crystal & space group & system & functional & remark & result & experimental value \\
\hline
delafossite LaCuO2 & R-3m & +1% uniaxial strain along [11-20] & SCAN0 & - & calculated E$_{g}$ 4.80 eV & - \\
PdNi3Si4 & Amm2 & - & PBEsol & - & V/N 12.0 Å³/atom & - \\
Na$_{2}$PtI$_{4}$Br$_{2}$ & P$\bar{1}$ & - & rVV10 & - & formation energy -1.04 eV/atom & - \\
Ca$_{4}$TeSI$_{2}$ & P2/m & in the Ba$_{4}$TeSI$_{2}$ lattice & PBEsol & - & DOS within ~0.2 eV of E$_{F}$ 0.653 states/eV per atom & - \\
Sc$_{2}$SnTe & R3m & - & LDA & - & V/N 24.0 Å³/atom & - \\
trigonal Cd4SSeTe2 & P3m1 & - & PET-MAD-S 1.6 (machine-learned potential) & - & arithmetic mean of the Voigt and Reuss shear moduli 14.79 GPa; Young's modulus (Voigt–Reuss–Hill average) 39.89 GPa; elastic stiffness c11 65.15 GPa; elastic stiffness c12 35.26 GPa; elastic stiffness c13 30.76 GPa; elastic stiffness c33 72.29 GPa & - \\
Mg2ZnO3 & Immm & at 8 GPa & r2SCAN & - & calculated E$_{g}$ 3.89 eV & - \\
monoclinic Cs4H4TeSSe2 & No. 8 & - & HSE06 & doubtful: it relaxed to a cell whose proportions differ from the given one's by over 8% & formation energy -0.77 eV/atom & - \\
K$_{2}$NaBi & F$\bar{4}$3m & - & PBEsol & - & formation energy -0.38 eV/atom & - \\
SrCaNBr & P-3m1 & - & rev-vdW-DF2 & - & formation energy -1.58 eV/atom & - \\
K$_{4}$Na$_{3}$AgO$_{4}$ & I$\bar{4}$2m & - & r2SCAN & - & calculated E$_{g}$ 2.00 eV & - \\
Ca3SeC3 & P-6m2 & -2.25% uniaxial strain along [0001], other dimensions held & SG4 & without LO-TO splitting & ω$_{max}$(Γ) 1738 cm⁻¹ & - \\
ordered AlAs$_{0.4}$Sb$_{0.6}$ & R3m & - & r²SCAN-L & - & V/N 26.7 Å³/atom & - \\
Sr$_{2}$ZnSbBi & Cmc2$_{1}$ & - & PBEsol & - & arithmetic mean of the Voigt and Reuss shear moduli 18.99 GPa; Young's modulus (Voigt–Reuss–Hill average) 47.88 GPa; Hill-averaged Poisson ratio 0.261; longitudinal sound speed in the polycrystalline material 3.130 km/s; isotropic aggregate V$_{S}$ 1.781 km/s; Θ$_{D}$ (elastic) 186.2 K & - \\
Sc4Pt4BiSb3 & P-43m & - & SCAN & doubtful: it includes the strain energy of another functional's geometry & formation energy -1.38 eV/atom & - \\
BaNi$_{2}$P$_{2}$ & I4/mmm & pressure: 4.5 GPa & PBEsol & without LO-TO splitting & ω$_{max}$(Γ) 359 cm⁻¹ & - \\
HfNb2C2 & R-3m & - & r2SCAN & - & intrinsic resistivity at 300 K 16.7 μΩ cm & - \\
FeAl$_{2}$Si & P6$_{3}$/mmc & - & WC & - & V/N 13.2 Å³/atom & - \\
CaAl$_{2}$SnO$_{6}$ & R3 & - & r²SCAN+D3(BJ) & - & V/N 10.2 Å³/atom & - \\
WMoRu3Ir3 & Amm2 & - & HSE06 & - & formation energy -0.34 eV/atom & - \\
Sn$_{3}$GeRuP$_{4}$ & P1 & - & HSE06 & - & theoretical density 5.797 g/cc; mean nearest-neighbour distance 2.436 angstrom; lattice parameter a 5.306 angstrom; b-axis length 6.011 angstrom; cell parameter along the c axis 6.665 angstrom; average distance d$_{avg}$ from Ge to the 4 nearest atoms 2.452 angstrom & - \\
BaCuSn$_{3}$ & I4mm & - & PBEsol & - & elastic stiffness c33 90.41 GPa; elastic stiffness c44 31.78 GPa; Hill-averaged Poisson ratio 0.300; longitudinal sound speed in the polycrystalline material 3.550 km/s; isotropic aggregate V$_{S}$ 1.897 km/s; Θ$_{D}$ (elastic) 213.1 K & - \\
Mg$_{2}$Cu$_{2}$SnSb & P$\bar{4}$m2 & - & LDA & - & DOS within ~0.4 eV of E$_{F}$ 0.247 states/eV per atom; ΔH$_{mix}$ relative to MgCuSn (F$\bar{4}$3m) and MgCuSb (F$\bar{4}$3m) -6.164 meV per atom & - \\
Ag$_{2}$In$_{2}$Te$_{3}$Se & C2 & - & PBEsol & - & formation energy -0.25 eV/atom & - \\
Y$_{3}$ScIr$_{4}$ & P4/mmm & - & HSE06 & - & V/N 18.9 Å³/atom & - \\
AgSb$_{3}$ & R$\bar{3}$m & - & optB88-vdW & - & V/N 28.2 Å³/atom & - \\
CdMg$_{2}$S$_{2}$Se & R3m & - & PBEsol & - & V/N 24.4 Å³/atom & - \\
AlInGaBAs$_{4}$ & Pm & pressure: 6 GPa & vdW-DF2 & - & V/N 22.0 Å³/atom & - \\
Ti$_{2}$NiAg & Fm$\bar{3}$m & - & HSE06 & doubtful: it includes the strain energy of another functional's geometry & formation energy 0.13 eV/atom & - \\
GaAl$_{3}$InBAs$_{6}$ & Cm & - & PBEsol & - & longitudinal sound speed in the polycrystalline material 5.221 km/s; isotropic aggregate V$_{S}$ 2.929 km/s; Θ$_{D}$ (elastic) 346.7 K & - \\
Zn6S2Te3Se & P1 & - & HISS & - & calculated E$_{g}$^dir 2.630 eV; directional harmonic mean hole mass ⟨1/m$_{h}$*⟩⁻¹ 0.364 m_0 & - \\
yttrium orthoaluminate perovskite & - & -2.4% (001) biaxial strain & PBEsol & - & V/N 9.8 Å³/atom & unstrained YAlO3 (P63/mmc): volume 12.34 Å³/atom (diffraction) \\